| Crystal | Symmetry | Method | Bulk elastic modulus [GPa] | experimental value |
|---|---|---|---|---|
| Co1 Rh8 | #139 | DFT (r2SCAN) | 267 | - |
| green phase BaDy2CuO5 | - | DFT (r2SCAN) | 136 | - |
| Cu1 Ga5 Zr1 | #123 | DFT (r2SCAN) | 98 | - |
| quaternary Heusler VFeCoAl | F-43m | DFT (r2SCAN) | 181 | - |
| Ta4WMo | P4/mmm | DFT (r2SCAN) | 228 | - |
| Cu3Cr8GeS16 | R3m | DFT (r2SCAN) | 95 | - |
| Ba4 O12 Sn3 Y1 | #229 | DFT (r2SCAN) | 144 | - |
| C1 Dy3 In1 | #221 | DFT (r2SCAN) | 85 | - |
| Ga2 Nb3 | #127 | DFT (r2SCAN) | 179 | - |
| Al2 F9 V1 | #164 | r2SCAN+U | 128 | - |
| CuCrO2 | R-3m | r2SCAN+U | 174 | bulk modulus 156.7 GPa (powder, high-pressure X-ray diffraction) |
| Ta2NiRuSn2 | I-42d | DFT (r2SCAN) | 173 | - |
| In1 Th2 | #140 | DFT (r2SCAN) | 68 | - |
| sodium rhodizonate (NaC3O3) | - | DFT (r2SCAN) | 29 | - |
| Sn1 Sr2 Zn3 | #69 | DFT (r2SCAN) | 39 | - |
| Hf1 Sn1 Zr2 | #123 | DFT (r2SCAN) | 109 | - |
| BaSrTe4 | P4/nbm | r2SCAN+rVV10 | 35 | - |
| C1 Hf4 N1 P2 | #164 | DFT (r2SCAN) | 196 | - |
| Ti5NbAl2 | I4/mmm | DFT (r2SCAN) | 120 | - |
| Cr5 Mn1 V6 | #71 | DFT (r2SCAN) | 131 | - |
| Ba1 S3 Sn1 | #62 | r2SCAN+rVV10 | 56 | - |
| Ba3 Si2 Sr1 | #26 | DFT (r2SCAN) | 24 | - |
| La2HfN2Se2 | I4/mmm | DFT (r2SCAN) | 103 | - |
| CaYZnAl | P4mm | DFT (r2SCAN) | 49 | - |